Simulation summary

Al$_2$As$_5$BGa$_2$ [Cm] by RS-DDH => theoretical widest gap near the Fermi level 1.305 eV, theoretical gap between filled and empty levels 1.305 eV
AsS$_2$Sb$_2$ [C2/m], Ag$_\text{Sb}$ (3-fold site), on 1 of 12 sublattice sites by HSE12s => theoretical widest gap near the Fermi level 0.218 eV, theoretical gap between filled and empty levels 0.134 eV
Br$_6$Ca$_2$Pb, Pb$_\text{Ca}^{×}$ in a sheet, 27-atom simulation cell by r2SCAN+rVV10 => theoretical widest gap near the Fermi level 3.890 eV, theoretical gap between filled and empty levels 3.890 eV
GeMg$_2$N$_4$Sn [Pc] by HSEsol => theoretical widest gap near the Fermi level 3.005 eV, theoretical gap between filled and empty levels 3.005 eV
NiO$_6$V$_2$ [Amm2], N$_\text{O}$ (2-fold site), x_N = 16.7% by r2SCANh (remark: doubtful) => theoretical widest gap near the Fermi level 1.062 eV, theoretical gap between filled and empty levels 1.062 eV
SSe$_5$Sn$_2$Zr [Cm], N$_\text{S}$, x_N = 25% by r2SCAN+D3(BJ) => theoretical widest gap near the Fermi level 0.532 eV, theoretical gap between filled and empty levels 0.000 eV
CdIn$_2$O$_4$ [I4$_1$/amd], Ge$_\text{Cd}$, on 1 of 4 sublattice sites by HSE06 hybrid DFT (remark: doubtful) => theoretical widest gap near the Fermi level 1.077 eV
Ba$_2$BiO$_6$Ta [R-3], Sb$_\text{Bi}$, on 1 of 4 sublattice sites by TASK => theoretical widest gap near the Fermi level 3.356 eV, theoretical gap between filled and empty levels 3.356 eV; vs observed: Ba2BiO6Ta (R-3): band gap = 3.2 eV (film, 40 nm, optical absorption)